First-principles data

According to PET-OMat-S (machine-learned potential), CaPtSiGe2 in I4mm, #107 ((110)-plane biaxial strain: +2.4%) (remark: without LO-TO splitting) has a highest optical phonon frequency at Γ of 359 cm⁻¹.
At the DFT (PBEsol) level, InTaO4 in C2/m (-0.75% uniaxial strain along [010]) (remark: without LO-TO splitting) shows a highest optical phonon frequency at Γ of 896 cm⁻¹. Experimentally, unstrained InTaO4 (P2/c) has a highest zone-centre phonon of 829 cm⁻¹ (powder, Raman scattering).
According to PET-OMAD-S (machine-learned potential), PdAl2 in P-62m (remark: without LO-TO splitting) has a highest optical phonon frequency at Γ of 367 cm⁻¹.
At the GFN1-xTB (tight binding) level, InAlP2 in P-4m2 (at 1 GPa) (remark: without LO-TO splitting) shows a highest optical phonon frequency at Γ of 384 cm⁻¹.
According to DFT (PBEsol), the tin platinum germanide SnPt3Ge2 in P6/mmm, #191 (keeping the SnCo3Ge2 lattice) (remark: without LO-TO splitting) has a highest optical phonon frequency at Γ of 377 cm⁻¹.
According to DFT (PBEsol), the barium titanium lead oxide BaTiPb2O6 in P4mm, #99 (remark: without LO-TO splitting) has a highest optical phonon frequency at Γ of 778 cm⁻¹.
At the hybrid DFT (HSE06) level, stannite Cu2CdSnS4 (remark: without LO-TO splitting) shows a highest optical phonon frequency at Γ of 356 cm⁻¹.
At the DFT (r2SCAN) level, Ca4AsSbO in I4mm, #107 ((100)-plane biaxial strain: -0.8%) (remark: without LO-TO splitting) shows a highest optical phonon frequency at Γ of 401 cm⁻¹.
At the DFT (PBEsol) level, Ca2RhAuN in P4/mmm (remark: without LO-TO splitting) shows a highest optical phonon frequency at Γ of 827 cm⁻¹.
According to DFT (PBEsol), Sc2O2S in P63/mmc, #194 (remark: without LO-TO splitting) has a highest optical phonon frequency at Γ of 605 cm⁻¹.
According to MACE-MPA-0 (machine-learned potential), the magnesium indium gallium sulfide MgInGa4S8 in F-43m, #216 (remark: without LO-TO splitting) has a highest optical phonon frequency at Γ of 346 cm⁻¹.
At the DFT (r2SCAN) level, intermetallic LaAlSn in P-6m2, #187 (remark: without LO-TO splitting) shows a highest optical phonon frequency at Γ of 309 cm⁻¹.
According to MACE-MPA-0 (machine-learned potential), TaW7 in P4/mmm (remark: without LO-TO splitting) has a highest optical phonon frequency at Γ of 206 cm⁻¹.
According to PET-OMat-S (machine-learned potential), the silver lanthanum ruthenium germanide AgLaRu2Ge2 in P4mm, #99 (remark: without LO-TO splitting) has a highest optical phonon frequency at Γ of 268 cm⁻¹.
At the DFT (r2SCAN) level, the magnesium cadmium oxide Mg3CdO4 in Pmmm, #47 (remark: without LO-TO splitting) shows a highest optical phonon frequency at Γ of 590 cm⁻¹.
At the PET-OMAD-S (machine-learned potential) level, the tin silicide Sn2Si3 in Imm2, #44 (remark: without LO-TO splitting) shows a highest optical phonon frequency at Γ of 440 cm⁻¹.
According to DFT (PBEsol), the lanthanum gold antimonide La2AuSb in P4/mmm, #123 (remark: without LO-TO splitting) has a highest optical phonon frequency at Γ of 146 cm⁻¹.
At the DFT (r2SCAN) level, Nb4Co in I4/m (remark: without LO-TO splitting) shows a highest optical phonon frequency at Γ of 257 cm⁻¹.
According to MACE-MPA-0 (machine-learned potential), Ti2Pt2Cu2InAl in P-4m2 (remark: without LO-TO splitting) has a highest optical phonon frequency at Γ of 301 cm⁻¹.
According to EAM (force field), intermetallic AgCuAl in P-3m1, #164 (remark: without LO-TO splitting) has a highest optical phonon frequency at Γ of 263 cm⁻¹.
At the DFT (PBEsol) level, intermetallic AgAu5Zn2 in I4/mmm, #139 (remark: without LO-TO splitting) shows a highest optical phonon frequency at Γ of 187 cm⁻¹.
At the hybrid DFT (HSE06) level, intermetallic Zr3RuZn2 in P4/mmm, #123 (remark: without LO-TO splitting) shows a highest optical phonon frequency at Γ of 235 cm⁻¹.
At the r2SCAN+D3(BJ)-ATM level, the potassium tantalum oxide KTaO3 in Pm-3m, #221 (remark: without LO-TO splitting) shows a highest optical phonon frequency at Γ of 537 cm⁻¹. Experimentally, it has a highest zone-centre phonon of 838 cm⁻¹ (cubic perovskite, 295 K, infrared reflectance).
At the MACE-MPA-0 (machine-learned potential) level, Si7C in Pm, #6 (keeping the Ge7C lattice) (remark: without LO-TO splitting) shows a highest optical phonon frequency at Γ of 462 cm⁻¹.